CaMg3Al8 [P3m1] / r²SCAN / calculated VBM–CBM gap 0.00 eV
Ba₂GeTe₄ [P2₁/m, monoclinic] / HSE06 / calculated VBM–CBM gap 1.10 eV
InAl₃Te₄ [P6₃mc, hexagonal] / HSE06 / calculated VBM–CBM gap 1.39 eV
CuHg₂GaTe₄ [Pmn2₁, orthorhombic] / HSE06+D3 / calculated VBM–CBM gap 0.81 eV
raspite (lead(II) tungstate) [P2₁/c, monoclinic] / DD-r²SCANH with spin-orbit coupling / calculated VBM–CBM gap 4.44 eV; vs experiment: optical gap 3.75 eV (6 K, exciton band from reflectance with Kramers-Kronig analysis)
zircon lutetium vanadate, start: r²SCAN / GW (G₀W₀@r²SCAN) / calculated VBM–CBM gap 5.12 eV; vs experiment: band gap 3.79 eV (normal-incidence reflectance maximum)
KBiGeS₄ [P2₁/c, monoclinic] / HSE06 / calculated VBM–CBM gap 2.75 eV
Sr6Si2O [P21/c] / HSE06 / calculated VBM–CBM gap 0.58 eV
tricalcium tungstate [P2₁/c, monoclinic] / G0W0 with spin-orbit coupling / calculated VBM–CBM gap 5.24 eV; vs experiment: band gap 3.6 eV (powder, diffuse reflectance)
Ag₁₆InAl₇B₈O₃₂ [I4̄, tetragonal] / HSE06 / calculated VBM–CBM gap 1.95 eV
PdHf₁₄ZrO₃₂ [P1, triclinic] / HSE06 / calculated VBM–CBM gap 3.27 eV
titanite-type CaAlSiO₄F / DD-RSH-CAM / calculated VBM–CBM gap 9.62 eV
Ba₇W₁₆SbO₄₈ [P1, triclinic] / r²SCAN+U / calculated VBM–CBM gap 0.91 eV
LaSbO4 [P21/c] / HSE06 / calculated VBM–CBM gap 5.00 eV
SrMg₅Ge₂ [Immm, orthorhombic] / r²SCAN / calculated VBM–CBM gap 0.00 eV
PdIn₃₁S₃₂ [Cm, monoclinic] / HSE06 / calculated VBM–CBM gap 1.23 eV
Ag2InGaTe2Se2 [C2] / HSE06 with spin-orbit coupling / calculated VBM–CBM gap 0.96 eV
Lu₂CBi [P6₃/mmc, hexagonal] / r²SCAN / calculated VBM–CBM gap 0.00 eV
Zr3SnMo8O32 [C2] / r²SCANh / calculated VBM–CBM gap 3.99 eV
MgAl₂Se₄ [R3̄m, rhombohedral] / DD-RSH-CAM with spin-orbit coupling / calculated VBM–CBM gap 2.68 eV
Zr₂₀Si₁₆C [P1, triclinic], non-spin-polarized / r²SCAN / calculated VBM–CBM gap 0.00 eV
GaSiO₃ [I4₁/a, tetragonal] / HSE06 / calculated VBM–CBM gap 4.58 eV
YBi₁₅O₂₄ [Pm, monoclinic] / G0W0 with spin-orbit coupling / calculated VBM–CBM gap 2.69 eV
Sn₃S₄ [C2/m, monoclinic] / G0W0 with spin-orbit coupling / calculated VBM–CBM gap 0.80 eV